DFT results

compound & space group & case & method & result & experimental value \\
\hline
K$_3$VO$_4$ & I$\bar{4}$2m & - & DFT-r2SCAN & hydrostatic piezoelectric strain constant 0.0 pC/N; highest piezoelectric charge constant in shear 60.5 pC/N; maximum thickness-shear mode (TSM) coupling k² 27.9 % & - \\
ordered Mg$_{0.4}$Zn$_{0.6}$Pt & Pmmm & - & DFT-PBEsol & crystal density 14.02 g/cm^3; D(E$_F$) 0.22 per eV per atom & - \\
NaTa$_2$O$_4$N & Cmmm & - & r2SCAN+rVV10 & crystal density 7.75 g/cm^3; cohesive energy 6.81 eV per atom & - \\
RbCu$_2$Si & P$\bar{6}$m2 & - & DFT-r2SCAN & crystal density 4.27 g/cm^3; energy above the lowest-energy combination of other phases 41 meV per atom; cohesive energy 3.34 eV per atom; D(E$_F$) 0.43 per eV per atom & - \\
BeGaBO4 & I-4 & - & DFT-r2SCAN & electron effective mass m* 0.53 m₀ & - \\
CsZnSb(SO4)3 & P63 & - & r2SCAN, of the electrons alone, at long wavelengths & refractive index 1.652; birefringence 0.027 & - \\
SnWO4 & P2/c & - & DFT-HSE06 & cell volume per atom 16 Å3/atom & SnWO4 (Pnna): volume = 13.65 Å³/atom (diffraction) \\
VOBr & Pmmn & - & r2SCAN+rVV10 & crystal density 4.54 g/cm^3; energy above the lowest-energy combination of other phases 16 meV per atom; cohesive energy 5.09 eV per atom & density = 4.53 g/cm³ (X-ray density) \\
Ni$_2$MnGa & I4/mmm & - & DFT-r2SCAN & crystal density 8.38 g/cm^3; energy above the lowest-energy combination of other phases -38 meV per atom; cohesive energy 4.23 eV per atom; D(E$_F$) 0.35 per eV per atom & Ni2MnGa (L21, Fm-3m): density = 8.13 g/cm³ (powder, X-ray density from cell 5.825 A, X-ray diffraction) \\
SrAuZn & P$\bar{6}$m2 & - & DFT-PBEsol & total magnetic moment per atom 0.0 μB/atom & - \\
Th(CN$_2$)$_2$ & I4/mmm & - & r2SCAN, of the electrons alone, at long wavelengths & refractive index 2.156; birefringence 0.724 & - \\
BaTl$_2$Se & P4/mmm & no spin & r2SCAN+rVV10 & formation energy -1.1 eV per atom & - \\
Mg2Cd & I4/mmm & wavelength: 633, thickness: 10 & DFT-PBEsol & minimum ħω_p over polarizations 8.38 eV; ratio of the two largest principal plasma energies (smaller/larger) 0.95; reflectance R at λ = 633 nm 91 %; LSPR quality factor −ε′/ε″ (λ = 633 nm) 3.63; color coordinate L* 97; a* (CIE 1976 L*a*b*) 0.00 & - \\
Hg$_3$AsF$_6$ & Immm & - & DFT-r2SCAN & minimum ħω_p over polarizations 0.12 eV; solar absorptivity of a planar surface 65 % & - \\
rock-salt DyAs & - & - & PBEsol, at 300 K with vibrations & atomic volume at 300 K with phonon contributions (PBEsol) 23.77 Å3/atom & volume = 24.14 Å³/atom (diffraction) \\
LiLuO$_2$ & I4$_1$/amd & - & DFT-HSE06 & cell volume per atom 12 Å3/atom & - \\
Cs2HgI2F2 & I4/mmm & - & r2SCAN+rVV10 & cell volume per atom 31 Å3/atom & - \\
AcGaO$_3$ & Imma & - & DFT-HSE06 & total magnetic moment per atom 0.0 μB/atom & - \\
LiLaSbAs & P4/nmm & - & DFT-r2SCAN & total magnetic moment per atom 0.0 μB/atom & - \\
ZrSiS & I4/mmm & - & DFT-r2SCAN & crystal density 4.89 g/cm^3; energy above the lowest-energy combination of other phases 95 meV per atom; cohesive energy 5.70 eV per atom; D(E$_F$) 0.29 per eV per atom & ZrSiS (tetragonal, P4/nmm): density = 4.91 g/cm³ (directly measured density) \\
GaO & Imm2 & - & DFT-r2SCAN & formation energy -1.7 eV per atom & - \\
LiVN2 & I-42d & - & DFT-r2SCAN & crystal density 3.17 g/cm^3; energy above the lowest-energy combination of other phases 20 meV per atom; cohesive energy 4.95 eV per atom & - \\
GaSbO$_4$ & P2$_1$/c & - & DFT-HSE06 & total magnetic moment per atom 0.0 μB/atom & - \\
LuRh$_2$B$_2$ & I4/mmm & - & DFT-PBEsol & cell volume per atom 12 Å3/atom & - \\